Calculated properties

At the r2SCAN+rVV10 level, In2Sn in P-3m1 shows an average volume per atom of 26 Å³ per atom. At the r²SCAN level, CuCl2 in Pbca shows an average volume per atom of 22 Å³ per atom. Experimentally, CuCl2 (C2/m) has a volume of 21.92 Å³/atom (diffraction). At the r²SCAN level, Sn$_{2}$Ag$_{6}$Nb$_{5}$Mg$_{2}$Li$_{5}$ in P4/mmm shows an average volume per atom of 18 Å³ per atom. At the rev-vdW-DF2 level, Pd$_{3}$TeSe$_{3}$ in R3m shows an average volume per atom of 20 Å³ per atom.